Simulation summary

- W in Pm-3n: N12-SX theoretical band gap 0.00 eV; vs experiment: band gap = 0 eV (β, a metal, no gap)
- GaIn3P3As in No. 8, at the lattice parameters of In3GaP3Sb: DFT (PBEsol) (remark: doubtful: the gap is so narrow that the bands may be crossed or inverted) theoretical band gap 0.03 eV
- Cu3Au-type Ir3Hf: r2SCAN meta-GGA theoretical band gap 0.00 eV
- tetragonal perovskite TiSnO3: DFT (PBEsol) theoretical band gap 0.93 eV; vs experiment: TiSnO3 (R-3): band gap = 1.82 eV (powder, diffuse reflectance)
- Co4Ni2Pt3 in C2/m: HSE06 hybrid DFT theoretical band gap 0.00 eV
- In2MnS2Se2 in No. 1: HSE06 hybrid DFT theoretical band gap 2.04 eV
- Pt2NbS3Se3 in No. 156: vdW-DF theoretical band gap 0.00 eV
- Bi4Pb2ZnHg in No. 82: r2SCAN meta-GGA theoretical band gap 0.00 eV
- Cd3MgTe4 in No. 156, +1% uniaxial deformation along [1-100]: HSE06 hybrid DFT theoretical band gap 1.79 eV
- beta-cristobalite silicon(IV) oxide in No. 122, (110)-plane biaxial strain: +3%: HSE06 hybrid DFT theoretical band gap 7.31 eV; vs experiment: unstrained SiO2 (amorphous, fused silica): band gap = 9.0 eV (298 K)
- B-V2O5 in C2/c, +1.5% biaxial strain in the (010) plane: DFT-LDA theoretical band gap 1.27 eV; vs experiment: unstrained V2O5 (Pmmn): band gap = 2.35 eV
- AuCaF5 in No. 2, (001)-plane biaxial strain: +0.5%: DD-RSH-CAM theoretical band gap 8.85 eV
- Pt5Mn in No. 65: HSE03 theoretical band gap 0.00 eV
- Mg3Te2S in Cc, at 0.5 GPa: HISS theoretical band gap 3.61 eV
- Mg3NSb in Pm-3m: HSE06 hybrid DFT theoretical band gap 1.39 eV; vs experiment: Mg3NSb (Pm-3m): smallest direct gap = 1.3 eV (film, 295 K, optical absorption onset)
- Sn5PbS2Se2Te2 in Amm2: r²SCAN+SOC theoretical band gap 0.00 eV
- La2Cu2GeSn in P-6m2: HSEsol theoretical band gap 0.00 eV
- InSbV2O8 in No. 3: HSE06 hybrid DFT theoretical band gap 3.36 eV
- AuPdO2 in No. 166, at the lattice parameters of PdGaO2: HSE06 hybrid DFT theoretical band gap 0.00 eV
- LaAgZnAs2 in P3m1: HSE06 hybrid DFT theoretical band gap 0.81 eV
- MgPb2SSe2 in No. 44, -0.75% uniaxial deformation along [100]: M11 theoretical band gap 5.18 eV
- tetradymite-type Bi2Se2Te, [1-100]–[11-20] shear strain: +2.4%: DFT-LDA theoretical band gap 0.57 eV; vs experiment: unstrained Bi2Se2Te (alloy, R-3m): band gap = 0.25 eV (ARPES at 10-80 K)
- Zn2CdS3 in No. 156, (11-20)-plane biaxial strain: +0.8%: DFT (PBEsol) theoretical band gap 1.33 eV
- AlPtMo3Ti3 in No. 146: r2SCAN meta-GGA theoretical band gap 0.00 eV